Relaxed structures from a DFT study of interstitial Pt in As2Te3 (C2/m)

They can include metastable forms and reference structures, such as a clean host or a free molecule. Learned potentials proposed many of the starting structures, and made any amorphous part.

A periodic cell (As40PtTe60, charge +4), relaxed in r2SCAN+rVV10:
101
Lattice="-14.6132 0 -0.0479 -6.4507 10.0542 -9.9761 -6.4507 -10.0542 -9.9761" pbc="T T T"
Te -14.816 -0.008 -19.63
As -17.394 0.025 -18.508
Te -12.64 -2.002 -17.122
Te -19.928 0.027 -17.06
Te -12.651 2.051 -17.065
Te -23.767 0.029 -16.669
Te -16.408 -2.015 -16.63
Te -16.465 1.989 -16.526
As -11.607 -4.017 -15.601
As -11.593 0.029 -15.588
As -18.808 -2.052 -15.538
As -18.904 1.98 -15.521
As -11.505 4.107 -15.522
As -15.115 -4.038 -14.407
As -22.406 -2.02 -14.438
As -15.062 0.01 -14.395
As -22.43 1.974 -14.413
As -15.025 4.035 -14.384
Te -10.242 6.039 -13.46
Te -17.562 -4.023 -13.412
Te -10.226 -2.041 -13.356
Te -10.226 -6.032 -13.337
Te -17.499 -0.035 -13.313
Te -10.255 1.99 -13.341
Te -17.463 4.027 -13.347
Te -14.032 -6.036 -12.875
Te -21.334 -4.036 -12.941
Te -14.039 -2.033 -12.874
Te -21.356 -0.034 -12.896
Te -21.263 3.948 -12.884
Te -13.993 1.994 -12.846
Te -13.961 6.036 -12.848
As -9.292 -4.046 -11.484
As -9.324 -8.078 -11.41
As -16.616 -6.169 -11.424
As -16.617 -1.88 -11.425
As -9.33 0.005 -11.431
As -16.548 2.079 -11.385
As -16.584 6.034 -11.408
As -9.345 3.988 -11.333
As -9.331 8.068 -11.304
Te -19.213 -6.045 -10.424
Te -19.215 -1.995 -10.427
Te -19.181 2.066 -10.407
Te -19.143 6.036 -10.361
Te -11.854 -8.003 -10.29
Te -11.835 -4.029 -10.323
Te -11.872 -0.043 -10.302
Te -11.872 4.022 -10.305
Te -11.862 8.066 -10.284
Te -15.678 -8.064 -9.666
Te -8.324 -6.05 -9.68
Te -8.338 -1.986 -9.687
Te -15.678 0.022 -9.666
Te -8.378 2.009 -9.682
Te -15.642 4.037 -9.657
Te -15.629 8.034 -9.652
Te -8.369 6.019 -9.645
Te -15.683 -4.027 -9.46
As -18.372 -3.988 -8.8
As -18.311 -8.122 -8.725
As -10.807 -5.987 -8.654
As -10.814 -2.038 -8.673
As -18.285 0.12 -8.732
As -10.957 2.005 -8.56
As -18.215 4.069 -8.596
As -18.205 8.031 -8.591
As -10.905 6.039 -8.549
Te -6.235 -4.02 -7.057
Te -6.219 -0.025 -7.094
Te -13.492 2.015 -7.085
Te -6.197 4.008 -7.143
Te -13.473 6.047 -7.091
Te -13.486 -5.868 -7.048
Te -13.512 -2.18 -7.044
Te -17.284 -1.94 -6.758
Te -17.246 -6.127 -6.726
Pt -15.561 -4.017 -6.699
Te -17.31 1.97 -6.697
Te -9.966 4.015 -6.662
Te -17.32 6.024 -6.695
Te -9.815 -4.011 -6.595
Te -10.038 0.032 -6.565
As -5.113 -2.067 -5.569
As -12.462 0.065 -5.558
As -5.14 1.993 -5.616
As -12.361 4.088 -5.56
As -12.176 -4.005 -5.481
As -15.956 3.997 -4.454
As -8.576 -2.032 -4.405
As -15.972 0.021 -4.417
As -8.612 1.976 -4.408
As -15.846 -4.018 -4.236
Te -11.021 -2.006 -3.38
Te -3.792 0.013 -3.344
Te -11.048 2.046 -3.341
Te -14.797 -1.941 -2.895
Te -7.546 0.005 -2.853
Te -14.887 2.027 -2.914
As -10.088 -0.062 -1.393
Te -12.73 -0.038 -0.414

A periodic cell (As20PtTe30, charge +4), relaxed in r2SCAN+rVV10 with forces of up to 0.15 eV/Å left:
51
Lattice="-0.8559 0 9.9521 7.3066 -10.0542 0.0239 7.3066 10.0542 0.0239" pbc="T T T"
Te 5.285 1.89 0.301
Te 5.497 -5.996 0.381
Te 5.169 -1.992 0.397
Te 12.917 -0.025 0.421
Te 5.424 5.911 0.395
As 10.105 -4.184 1.461
As 2.514 -2.083 1.465
As 10.491 -0.386 1.473
As 2.666 1.827 1.496
As 10.207 4.09 1.49
Pt 7.426 -1.598 1.629
Te 7.529 0.926 1.691
Te 7.455 -4.013 2.747
Te 7.437 7.982 2.942
Te 7.576 -8.065 2.992
Te 7.734 4.011 3.081
Te 3.775 -3.934 3.335
Te 3.618 -0.035 3.305
Te 3.813 3.974 3.287
Te 10.889 -2.061 3.502
Te 11.319 2.074 3.59
As 8.263 -1.867 3.958
As 1.262 -0.131 4.421
As 8.676 6.107 4.472
As 8.889 -6.364 4.609
As 8.966 2.306 4.751
As 5.079 -6.09 5.505
As 12.435 0.065 5.558
As 5.106 2.025 5.633
As 5.095 -2.043 5.667
As 5.371 5.972 5.66
Te 2.55 2.06 6.505
Te 9.869 4.058 6.541
Te 2.592 -2.038 6.551
Te 10.161 -3.977 6.667
Te 10.121 -0.088 6.75
Te 6.184 -7.989 7.045
Te 6.049 0.02 7.141
Te 6.342 8.008 7.062
Te 6.12 -3.985 7.158
Te 6.232 3.933 7.156
As 3.443 4.218 8.516
As 11.203 -2.128 8.599
As 3.472 -0.154 8.561
As 11.046 1.805 8.634
As 3.712 -4.082 8.706
Te 8.358 2.097 9.526
Te 8.237 -5.931 9.604
Te 8.549 -1.983 9.63
Te 0.873 -0.053 9.645
Te 8.314 5.9 9.731

A periodic cell (As20PtTe30, charge +2), relaxed in r2SCAN+rVV10 with forces of up to 0.13 eV/Å left:
51
Lattice="-0.8559 0 9.9521 7.3066 -10.0542 0.0239 7.3066 10.0542 0.0239" pbc="T T T"
Te 5.465 -6.07 0.344
Te 5.475 -1.985 0.342
Te 12.656 -0.04 0.393
Te 5.364 2.044 0.354
Te 5.366 6.055 0.618
As 10.049 -4.005 1.324
As 3.006 -2.05 1.419
As 10.132 0.016 1.42
As 2.836 1.984 1.366
As 10.288 4.044 1.439
Te 7.334 -4.033 2.614
Te 7.395 -8.066 2.738
Te 7.361 0.045 2.692
Te 7.559 4.151 2.875
Te 7.575 7.89 2.871
Te 3.609 4.015 3.333
Pt 5.538 6.064 3.329
Te 3.886 -4.037 3.384
Te 10.825 -2.007 3.386
Te 3.631 0.081 3.468
Te 10.934 1.919 3.49
As 8.264 -2.045 4.137
As 8.351 -5.972 4.153
As 1.121 0.041 4.262
As 8.421 1.952 4.261
As 8.802 6.015 4.415
As 5.296 -6.048 5.726
As 5.283 -2.002 5.728
As 12.613 0.04 5.74
As 5.306 1.975 5.709
As 5.312 6.044 5.773
Te 10.079 -4.021 6.438
Te 2.808 -2.001 6.597
Te 10.109 -0.053 6.648
Te 2.803 2.064 6.627
Te 10.127 3.999 6.621
Te 6.302 -8.054 7.237
Te 6.299 -4.026 7.189
Te 6.294 0.006 7.234
Te 6.365 3.99 7.171
Te 6.37 8.088 7.191
As 3.625 -4.03 8.496
As 10.851 -1.902 8.534
As 3.533 3.933 8.497
As 3.623 0.004 8.582
As 10.917 1.999 8.616
Te 8.344 -6.061 9.546
Te 8.347 -1.982 9.55
Te 1.075 -0.088 9.615
Te 8.377 2.09 9.631
Te 8.459 6.028 9.714

A periodic cell (As40PtTe60, charge +2), relaxed in r2SCAN+rVV10:
101
Lattice="-14.6132 0 -0.0479 -6.4507 10.0542 -9.9761 -6.4507 -10.0542 -9.9761" pbc="T T T"
Te -14.791 -0.007 -19.669
As -17.321 -0.014 -18.544
Te -12.612 -1.971 -17.074
Te -19.912 -0.01 -17.107
Te -12.624 2.073 -17.051
Te -23.712 0.041 -16.66
Te -16.389 -2.011 -16.628
Te -16.372 1.96 -16.593
As -11.556 -3.985 -15.56
As -18.83 -2.011 -15.585
As -11.532 0.057 -15.556
As -18.831 1.942 -15.589
As -11.524 4.137 -15.534
As -15.081 -4.03 -14.363
As -22.426 -2.01 -14.414
As -22.39 1.981 -14.396
As -15.012 4.002 -14.363
As -15.002 0.002 -14.344
Te -10.255 -6.045 -13.354
Te -17.531 -4.006 -13.369
Te -10.261 -2.022 -13.356
Te -10.211 6.043 -13.419
Te -17.46 -0.005 -13.308
Te -10.234 2.014 -13.345
Te -17.45 3.961 -13.309
Te -14.047 -6.065 -12.88
Te -21.343 -4.043 -12.918
Te -21.348 -0.044 -12.862
Te -21.246 3.94 -12.855
Te -13.957 6.018 -12.858
Te -14 -2.036 -12.808
Te -13.944 1.993 -12.813
As -9.359 -8.083 -11.431
As -9.336 -4.071 -11.443
As -16.641 -1.848 -11.438
As -9.348 0.011 -11.382
As -16.553 2.078 -11.365
As -9.319 4.033 -11.391
As -16.582 6.032 -11.408
As -9.309 8.064 -11.399
As -16.576 -5.978 -11.303
Te -19.2 -6.037 -10.415
Te -19.228 -1.964 -10.417
Te -19.149 2.066 -10.393
Te -19.134 6.056 -10.357
Te -11.861 -8.06 -10.304
Te -11.86 -4.086 -10.313
Te -11.885 -0.035 -10.267
Te -11.838 4.011 -10.299
Te -11.837 8.045 -10.331
Te -15.671 -8.062 -9.705
Te -8.346 -6.064 -9.694
Te -8.369 2.01 -9.67
Te -8.334 6.047 -9.678
Te -15.64 8.075 -9.696
Te -8.423 -2.038 -9.645
Te -15.672 -0.018 -9.589
Te -15.623 4.036 -9.624
Te -15.68 -3.996 -9.523
As -18.27 -8.085 -8.733
As -18.393 -3.913 -8.743
As -10.829 -6.077 -8.576
As -10.944 -2.095 -8.635
As -18.241 0.097 -8.636
As -18.196 4.071 -8.6
As -10.862 6.068 -8.59
As -18.193 8.054 -8.592
As -10.897 2.032 -8.532
Te -6.3 0.058 -7.175
Te -13.498 -6.066 -7.058
Te -6.28 -4.016 -7.136
Te -6.196 4.062 -7.145
Te -13.467 6.083 -7.124
Te -13.595 -2.241 -6.978
Te -13.45 2.07 -6.988
Pt -15.592 -4.021 -6.774
Te -17.232 -6.125 -6.681
Te -17.468 -1.981 -6.687
Te -17.341 2.002 -6.684
Te -17.279 6.044 -6.681
Te -9.904 -4.074 -6.605
Te -9.927 4.052 -6.648
Te -9.958 0.013 -6.543
As -5.355 -1.966 -5.631
As -5.19 2.038 -5.634
As -12.351 4.154 -5.568
As -12.311 -4.102 -5.537
As -12.275 0.297 -5.316
As -15.989 0.002 -4.474
As -8.68 1.968 -4.504
As -8.623 -2.051 -4.425
As -15.96 4.016 -4.444
As -15.823 -4.04 -4.3
Te -11.065 -2.07 -3.38
Te -3.807 -0.011 -3.37
Te -11.142 2.054 -3.449
Te -14.82 -1.931 -2.925
Te -7.596 0 -2.93
Te -14.893 1.997 -2.947
As -10.149 -0.053 -1.461
Te -12.736 -0.026 -0.4

A periodic cell (As20PtTe30, charge +2), relaxed in r2SCAN+rVV10:
51
Lattice="-0.8559 0 9.9521 7.3066 -10.0542 0.0239 7.3066 10.0542 0.0239" pbc="T T T"
Te 5.436 -6.003 0.335
Te 12.616 -0.039 0.283
Te 5.454 -1.958 0.398
Te 5.319 2.028 0.465
Te 5.322 5.958 0.624
As 9.994 -4.199 1.336
As 10.073 0.07 1.341
As 2.753 1.932 1.419
As 10.298 4.139 1.433
As 2.944 -1.98 1.453
Te 7.27 -8.137 2.576
Te 7.364 -3.978 2.752
Te 7.519 -0.036 2.936
Te 7.583 4.219 2.922
Te 7.519 7.993 2.867
Te 11.159 -2.02 3.348
Pt 5.486 5.86 3.323
Te 3.869 -3.93 3.394
Te 3.586 0.113 3.439
Te 3.354 3.987 3.408
Te 10.984 1.965 3.484
As 8.107 -6.115 4.139
As 1.052 0.089 4.185
As 8.672 -2.214 4.352
As 8.49 1.957 4.372
As 8.781 6.085 4.449
As 12.434 0.019 5.6
As 5.182 -6.008 5.674
As 5.395 -1.962 5.783
As 5.421 1.978 5.841
As 5.185 5.982 5.767
Te 9.9 -4.038 6.445
Te 2.891 -1.923 6.601
Te 9.982 -0.01 6.628
Te 2.899 2.05 6.643
Te 10.023 4.091 6.628
Te 6.238 8.042 7.043
Te 6.163 -8.048 7.121
Te 6.307 -4.037 7.182
Te 6.362 4.038 7.267
Te 6.375 -0.001 7.388
As 10.69 -1.934 8.442
As 3.601 -3.953 8.504
As 3.627 0.001 8.628
As 10.936 2.03 8.621
As 3.581 3.834 8.632
Te 8.332 -6.099 9.551
Te 8.269 -1.996 9.607
Te 1.058 -0.086 9.563
Te 8.346 2.12 9.684
Te 8.447 6.083 9.694

A periodic cell (As40PtTe60, charge +2), relaxed in r2SCAN+rVV10:
101
Lattice="-14.6132 0 -0.0479 -6.4507 10.0542 -9.9761 -6.4507 -10.0542 -9.9761" pbc="T T T"
Te -14.84 -0.014 -19.695
As -17.377 0.017 -18.563
Te -12.693 -2.043 -17.156
Te -12.796 1.946 -17.2
Te -19.96 0.021 -17.072
Te -16.425 -2.009 -16.656
Te -23.843 0 -16.69
Te -16.481 1.999 -16.554
As -11.687 -0.019 -15.655
As -11.598 -4.043 -15.605
As -18.845 -2.039 -15.598
As -11.858 3.965 -15.647
As -18.894 1.959 -15.518
As -22.485 1.971 -14.461
As -15.093 -4.015 -14.355
As -22.435 -2.014 -14.429
As -15.102 0.014 -14.398
As -15.084 4.039 -14.388
Te -10.232 6.011 -13.454
Te -10.261 -6.016 -13.375
Te -17.543 -4.015 -13.387
Te -10.291 2.008 -13.353
Te -17.526 4.043 -13.37
Te -10.262 -2.001 -13.348
Te -17.541 -0.031 -13.332
Te -21.353 -4.005 -12.935
Te -14.041 -1.988 -12.86
Te -21.374 0.001 -12.938
Te -14.036 2.002 -12.862
Te -21.291 3.911 -12.928
Te -13.994 6.044 -12.879
Te -14.01 -5.998 -12.815
As -9.318 -3.973 -11.453
As -9.342 -8.077 -11.444
As -16.653 -6.153 -11.415
As -16.665 -1.943 -11.419
As -9.361 0.027 -11.438
As -16.587 2.048 -11.413
As -9.346 3.993 -11.419
As -16.622 6.026 -11.438
As -9.347 8.009 -11.421
Te -19.228 -6.054 -10.42
Te -19.222 -1.996 -10.407
Te -19.189 2.031 -10.371
Te -19.174 5.993 -10.38
Te -11.873 -7.996 -10.307
Te -11.844 -3.963 -10.289
Te -11.868 0 -10.284
Te -11.857 4.031 -10.346
Te -11.866 8.061 -10.341
Te -8.353 -6.031 -9.707
Te -8.35 -1.979 -9.714
Te -15.677 0.022 -9.709
Te -8.356 2.045 -9.719
Te -15.66 4.037 -9.692
Te -8.369 6.027 -9.7
Te -15.679 8.038 -9.672
Te -15.721 -8.045 -9.621
Te -15.702 -4.041 -9.487
As -10.835 -5.963 -8.674
As -18.37 -4.077 -8.736
As -18.271 0.064 -8.718
As -18.292 -8.09 -8.639
As -10.838 -1.955 -8.578
As -10.891 2.06 -8.584
As -18.222 4.05 -8.614
As -10.892 6.049 -8.598
As -18.254 8.032 -8.646
Te -6.314 -4.013 -7.153
Te -13.499 6.053 -7.154
Te -13.512 -5.833 -7.06
Te -6.173 -0.057 -7.081
Te -13.467 2.032 -7.131
Te -6.187 3.984 -7.12
Te -13.482 -1.982 -7.02
Pt -15.551 -4.081 -6.755
Te -17.526 -6.088 -6.698
Te -17.243 -1.991 -6.74
Te -17.273 1.977 -6.695
Te -9.979 4.059 -6.676
Te -17.325 6.039 -6.707
Te -9.87 -3.982 -6.6
Te -9.904 0.078 -6.641
As -5.091 -2.142 -5.592
As -12.332 0.089 -5.607
As -5.09 1.97 -5.594
As -12.414 4.076 -5.643
As -12.262 -3.942 -5.524
As -15.97 0.004 -4.466
As -15.994 4.019 -4.468
As -8.597 -1.993 -4.418
As -8.575 2.025 -4.367
As -15.846 -4.046 -4.308
Te -11.038 -1.963 -3.396
Te -3.797 -0.008 -3.393
Te -11.032 2.079 -3.345
Te -14.813 -1.973 -2.926
Te -7.535 0.026 -2.854
Te -14.908 2.026 -2.947
As -10.159 -0.041 -1.407
Te -12.751 -0.049 -0.447

A periodic cell (As20PtTe30), relaxed in r2SCAN+rVV10:
51
Lattice="-0.8559 0 9.9521 7.3066 -10.0542 0.0239 7.3066 10.0542 0.0239" pbc="T T T"
Te 5.383 -6.063 0.337
Te 5.368 2.047 0.325
Te 5.36 6.026 0.338
Te 5.466 -2.007 0.425
Te 12.664 -0.006 0.366
As 10.101 -4.016 1.223
As 10.091 -0.004 1.214
As 2.821 1.961 1.281
As 10.149 4.072 1.324
As 2.972 -2.014 1.538
Te 7.506 -8.044 2.845
Te 7.389 -4.043 2.761
Te 7.393 0.027 2.77
Te 7.521 4.013 2.861
Te 7.506 8.04 2.93
Te 10.8 -2.011 3.166
Te 3.708 -4.047 3.404
Te 3.702 0.024 3.397
Te 11.033 1.961 3.391
Te 3.712 4.056 3.361
As 8.349 -2.014 4.213
As 8.514 -5.964 4.257
As 1.25 0.032 4.302
As 8.533 1.935 4.269
As 8.56 5.999 4.337
Pt 5.424 8.04 4.906
As 4.913 5.67 5.337
As 12.239 0.359 5.374
As 5.393 -6.005 5.813
As 5.382 1.976 5.809
As 5.306 -2.01 5.852
Te 9.97 -4.03 6.625
Te 9.993 0.002 6.636
Te 2.878 1.976 6.575
Te 10.193 4.052 6.598
Te 2.806 -2.015 6.661
Te 6.278 -8.122 7.2
Te 6.263 4.105 7.186
Te 6.433 8.026 7.304
Te 6.281 -4.001 7.39
Te 6.278 -0.021 7.389
As 11.232 -2.013 8.47
As 10.876 2.018 8.489
As 3.557 4.009 8.458
As 3.617 -4.014 8.613
As 3.613 -0.01 8.607
Te 8.306 -6.141 9.488
Te 8.369 -2.013 9.498
Te 8.32 2.12 9.487
Te 1.05 -0.033 9.647
Te 8.361 6.049 9.682

A periodic cell (As40PtTe60), relaxed in r2SCAN+rVV10:
101
Lattice="-14.6132 0 -0.0479 -6.4507 10.0542 -9.9761 -6.4507 -10.0542 -9.9761" pbc="T T T"
Te -14.806 0.01 -19.687
As -17.386 0.089 -18.703
Te -19.953 0.028 -17.147
Te -12.608 2.016 -17.084
Te -12.616 -1.994 -17.039
Te -16.505 -2.014 -16.885
Te -23.67 0.01 -16.669
Te -16.41 2.038 -16.695
As -11.497 -4.03 -15.578
As -18.856 -2.002 -15.643
As -11.473 0.032 -15.571
As -18.858 2.022 -15.645
As -11.53 4.045 -15.595
Pt -14.587 -2.031 -15.056
As -15.25 -4.343 -14.643
As -15.256 0.295 -14.641
As -22.397 -2.029 -14.465
As -22.404 2.012 -14.485
As -15.032 4.05 -14.356
Te -10.215 -6.028 -13.374
Te -17.551 -4.02 -13.39
Te -10.221 -2.025 -13.362
Te -17.559 0.002 -13.38
Te -10.214 1.996 -13.378
Te -17.5 4.032 -13.388
Te -10.211 6.035 -13.375
Te -13.985 -6.032 -12.878
Te -21.324 -4.046 -12.946
Te -21.327 -0.008 -12.945
Te -13.997 1.995 -12.896
Te -21.313 4.01 -12.932
Te -13.986 6.036 -12.836
Te -13.782 -1.986 -12.601
As -9.301 -8.041 -11.466
As -16.623 -6.033 -11.473
As -9.268 -4.034 -11.462
As -16.36 -2.009 -11.499
As -9.269 -0.021 -11.457
As -16.63 1.986 -11.476
As -9.304 3.991 -11.462
As -9.29 8.033 -11.451
As -16.622 6.014 -11.434
Te -11.87 -7.976 -10.431
Te -19.151 -6.031 -10.371
Te -11.842 -4.026 -10.389
Te -19.144 -2.009 -10.37
Te -11.844 0.008 -10.382
Te -19.151 2.009 -10.375
Te -11.875 3.947 -10.432
Te -11.856 8.041 -10.399
Te -19.146 6.029 -10.34
Te -15.637 -8.021 -9.719
Te -8.326 -6.036 -9.712
Te -15.622 -4.016 -9.715
Te -8.313 -2.013 -9.7
Te -15.626 0.005 -9.714
Te -8.332 2.006 -9.716
Te -15.641 4 -9.722
Te -8.362 6.011 -9.711
Te -15.633 8.031 -9.701
As -10.876 -5.936 -8.687
As -18.186 -3.95 -8.686
As -18.193 -0.047 -8.688
As -10.896 1.942 -8.688
As -10.937 5.965 -8.725
As -18.154 -7.989 -8.627
As -10.832 -1.997 -8.625
As -18.161 3.999 -8.625
As -18.159 8.063 -8.649
Te -13.492 -6.021 -7.178
Te -13.507 -2.002 -7.195
Te -13.495 2.016 -7.175
Te -13.503 6.022 -7.154
Te -6.191 -4.022 -7.121
Te -6.19 0.012 -7.132
Te -6.17 4.031 -7.123
Te -17.249 -6.03 -6.679
Te -9.971 -4.011 -6.706
Te -17.284 -2.012 -6.719
Te -9.977 -0.009 -6.703
Te -17.26 2.001 -6.672
Te -9.963 3.989 -6.718
Te -17.237 6.019 -6.692
As -12.416 -3.997 -5.688
As -12.422 -0.002 -5.686
As -12.397 4.037 -5.653
As -5.113 -2 -5.643
As -5.096 2.013 -5.627
As -15.931 -4.035 -4.456
As -15.932 -0.018 -4.457
As -15.959 3.99 -4.519
As -8.6 -2.021 -4.377
As -8.572 1.968 -4.366
Te -11.057 -2.01 -3.397
Te -3.76 -0.006 -3.396
Te -11.042 2 -3.4
Te -14.864 1.998 -2.965
Te -14.855 -2.026 -2.934
Te -7.532 -0.023 -2.858
As -10.171 -0.009 -1.454
Te -12.696 0.007 -0.371

A periodic cell (As40PtTe60), relaxed in r2SCAN+rVV10:
101
Lattice="-14.6132 0 -0.0479 -6.4507 10.0542 -9.9761 -6.4507 -10.0542 -9.9761" pbc="T T T"
Te -14.788 0.019 -19.62
As -17.311 0.106 -18.535
Te -12.606 -2.013 -17.148
Te -12.618 2.055 -17.119
Te -19.906 0.052 -17.003
Te -23.721 0.002 -16.673
Te -16.411 2.127 -16.638
Te -16.337 -1.928 -16.437
As -18.907 2.152 -15.678
As -11.58 -4.029 -15.604
As -11.567 0.028 -15.617
As -11.521 4.069 -15.606
As -18.733 -1.79 -15.325
As -14.723 -0.393 -14.849
As -22.512 -2.034 -14.456
As -15.142 -4.164 -14.418
As -22.425 2.024 -14.433
As -14.752 4.256 -14.268
Pt -16.019 1.328 -13.873
Te -17.589 -4.083 -13.367
Te -10.336 -2.016 -13.365
Te -10.262 2.055 -13.388
Te -17.258 3.994 -13.402
Te -10.255 -6.06 -13.349
Te -18.089 -0.051 -13.289
Te -10.195 6.055 -13.349
Te -14.026 -6.092 -12.887
Te -21.375 -4.015 -12.941
Te -14.062 -2.137 -12.942
Te -21.5 -0.023 -12.87
Te -21.304 4.01 -12.922
Te -13.731 2.292 -12.81
Te -13.883 6.286 -12.769
As -16.73 -2.022 -11.584
As -9.36 -4.023 -11.45
As -9.392 0.007 -11.461
As -9.315 -8.055 -11.43
As -16.606 -6.059 -11.383
As -9.267 4.052 -11.412
As -16.554 6.075 -11.357
As -16.232 2.076 -11.292
As -9.302 8.028 -11.347
Te -11.903 -4.015 -10.384
Te -19.194 -2.031 -10.351
Te -18.977 2.043 -10.443
Te -19.102 6.025 -10.374
Te -11.846 -8.064 -10.312
Te -19.151 -6.029 -10.345
Te -11.952 0.045 -10.325
Te -11.833 4.109 -10.317
Te -11.829 8.088 -10.26
Te -15.666 -3.987 -9.762
Te -15.641 -8.056 -9.691
Te -8.357 -5.996 -9.712
Te -8.406 -1.987 -9.727
Te -15.591 -0.087 -9.718
Te -8.355 1.977 -9.711
Te -8.326 6.009 -9.679
Te -15.624 8.091 -9.685
Te -15.573 4.151 -9.516
As -18.134 0.03 -8.695
As -18.187 -8.008 -8.601
As -10.87 -5.959 -8.624
As -18.172 -3.986 -8.641
As -10.93 -1.992 -8.634
As -10.892 1.965 -8.607
As -18.172 4.008 -8.626
As -10.974 5.987 -8.594
As -18.167 8.068 -8.614
Te -13.524 -5.967 -7.236
Te -6.167 -3.984 -7.161
Te -6.167 0.009 -7.173
Te -13.525 1.971 -7.181
Te -6.184 3.999 -7.158
Te -13.496 6.017 -7.182
Te -13.534 -2.015 -7.126
Te -17.247 -6.034 -6.695
Te -9.987 -3.974 -6.734
Te -17.248 -2.017 -6.679
Te -10.01 -0.013 -6.711
Te -17.259 1.99 -6.692
Te -10.019 4.013 -6.64
Te -17.285 6.022 -6.649
As -12.415 -4 -5.684
As -5.087 -1.973 -5.656
As -12.51 4.051 -5.714
As -12.438 0.011 -5.646
As -5.095 1.994 -5.649
As -15.979 4.001 -4.459
As -15.927 -4.001 -4.444
As -8.572 -1.929 -4.376
As -15.947 -0.029 -4.437
As -8.681 1.998 -4.417
Te -11.038 -2.026 -3.397
Te -3.768 -0.01 -3.368
Te -11.114 2.002 -3.38
Te -14.844 -2.014 -2.926
Te -7.556 0.063 -2.889
Te -14.891 2.006 -2.929
As -10.206 0.02 -1.477
Te -12.709 0 -0.37

A periodic cell (As20PtTe30, charge +1, net moment 1 μB), relaxed in r2SCAN+rVV10 with forces of up to 0.13 eV/Å left:
51
Lattice="-0.8559 0 9.9521 7.3066 -10.0542 0.0239 7.3066 10.0542 0.0239" pbc="T T T"
Te 5.442 -6.064 0.35
Te 5.451 -1.991 0.342
Te 12.673 -0.031 0.42
Te 5.381 2.041 0.379
Te 5.385 6.044 0.565
As 10.066 -4.012 1.343
As 2.982 -2.034 1.423
As 10.141 -0.002 1.405
As 2.849 2.008 1.358
As 10.268 4.031 1.446
Te 7.316 -4.031 2.576
Te 7.345 0.033 2.649
Te 7.375 -8.064 2.678
Te 7.521 4.148 2.866
Te 7.535 7.906 2.858
Pt 5.527 6.057 3.306
Te 3.86 -4.03 3.383
Te 10.8 -2.028 3.418
Te 3.556 4.032 3.383
Te 3.608 0.081 3.462
Te 10.904 1.92 3.485
As 8.275 -5.989 4.122
As 8.217 -2.041 4.109
As 1.101 0.058 4.212
As 8.394 1.94 4.221
As 8.762 6.026 4.381
As 5.304 -6.046 5.748
As 5.29 -2.004 5.745
As 5.346 1.976 5.745
As 12.656 0.038 5.782
As 5.367 6.042 5.773
Te 10.141 -4.02 6.509
Te 2.808 -1.996 6.6
Te 10.159 -0.052 6.639
Te 2.851 2.062 6.617
Te 10.124 3.995 6.618
Te 6.306 -4.024 7.203
Te 6.39 3.982 7.213
Te 6.395 8.092 7.234
Te 6.316 -8.038 7.274
Te 6.307 -0.009 7.264
As 3.594 -4.031 8.499
As 10.902 -1.945 8.535
As 3.584 3.97 8.491
As 3.628 0.021 8.587
As 10.921 1.987 8.615
Te 8.371 -6.051 9.526
Te 8.374 -1.998 9.53
Te 1.08 -0.054 9.619
Te 8.378 2.06 9.638
Te 8.429 6.028 9.695

A periodic cell (As20PtTe30, charge +1, net moment 1 μB), relaxed in r2SCAN+rVV10 with forces of up to 0.19 eV/Å left:
51
Lattice="-0.8559 0 9.9521 7.3066 -10.0542 0.0239 7.3066 10.0542 0.0239" pbc="T T T"
Te 5.348 -1.959 0.39
Te 12.641 -0.084 0.372
Te 5.289 2.075 0.386
Te 5.33 5.991 0.372
Te 5.524 -6.527 0.798
As 10.092 -4.025 1.429
As 2.798 -2.024 1.386
As 10.077 -0.052 1.368
As 2.759 1.993 1.527
As 10.215 3.963 1.535
Te 7.426 -4.028 2.737
Te 7.426 0.013 2.697
Te 7.435 3.999 2.735
Te 7.49 7.992 2.834
Te 7.455 -8.13 2.921
Te 3.656 -4.065 3.379
Te 10.893 -2.006 3.414
Te 3.7 -0.008 3.36
Te 3.583 4.011 3.36
Te 10.869 1.932 3.475
As 8.413 -2.003 4.196
As 8.364 2.002 4.245
As 8.444 -6.037 4.284
As 8.48 5.953 4.278
As 1.306 -0.167 4.365
As 5.029 -6.154 5.521
As 5.196 -1.887 5.677
As 12.639 -0.052 5.825
As 5.193 2.009 5.775
As 5.333 6.04 5.798
Te 10.126 -4.018 6.537
Te 2.71 -2.02 6.562
Te 10.138 -0.006 6.64
Te 2.712 2.001 6.616
Te 6.476 -4.058 6.731
Te 10.006 4.016 6.671
Te 6.224 -8.018 7.166
Te 6.224 0.023 7.251
Te 6.165 4 7.338
Te 6.316 8.011 7.33
As 3.611 -3.858 8.542
As 3.46 4.093 8.51
As 10.877 -2.048 8.632
As 10.854 1.913 8.59
As 3.514 0.127 8.665
Pt 5.706 -4.919 9.024
Te 8.322 -2.05 9.607
Te 8.318 1.973 9.617
Te 8.166 -5.976 9.651
Te 0.981 0.009 9.651
Te 8.441 5.957 9.671

A periodic cell (As20PtTe30, charge +3, net moment 1 μB), relaxed in r2SCAN+rVV10:
51
Lattice="-0.8559 0 9.9521 7.3066 -10.0542 0.0239 7.3066 10.0542 0.0239" pbc="T T T"
Te 5.425 -5.902 0.314
Te 5.287 -1.94 0.288
Te 12.69 0.039 0.418
Te 5.351 1.93 0.411
Te 5.451 5.948 0.486
As 10.101 -0.05 1.288
As 2.767 -1.968 1.375
As 2.769 1.989 1.386
As 10.229 -4.22 1.526
As 10.198 4.115 1.457
Te 7.395 -8.007 2.677
Te 7.423 -3.993 2.822
Te 7.403 8.04 2.762
Te 7.554 0.05 2.926
Te 7.589 4.022 2.875
Te 3.679 -3.916 3.326
Te 3.533 0.058 3.338
Te 11.137 1.995 3.422
Te 3.572 4.01 3.381
Te 11.133 -2.048 3.539
As 8.584 -2.008 4.247
As 1.046 0.021 4.176
As 8.361 -6.058 4.258
As 8.519 6.085 4.297
As 8.669 2.116 4.466
As 4.886 -6.393 5.324
As 5.043 -1.892 5.558
As 12.436 -0.237 5.709
As 5.379 2.09 5.732
As 5.4 6.046 5.793
Te 2.853 2.124 6.512
Te 9.866 3.971 6.546
Te 2.622 -1.94 6.56
Te 10.172 -4.05 6.685
Pt 8.315 -2.004 6.726
Te 9.986 0.064 6.69
Te 6.124 -8.086 6.943
Te 6.276 -3.791 6.913
Te 6.207 -0.04 7.17
Te 6.355 4.013 7.3
Te 6.335 8.01 7.297
As 3.585 -3.874 8.5
As 3.454 0.017 8.514
As 3.622 3.902 8.624
As 10.948 2.079 8.689
As 11.099 -2.154 8.808
Te 8.409 -2.108 9.477
Te 0.953 0.079 9.539
Te 8.373 -5.985 9.613
Te 8.39 6.02 9.588
Te 8.388 2.014 9.715
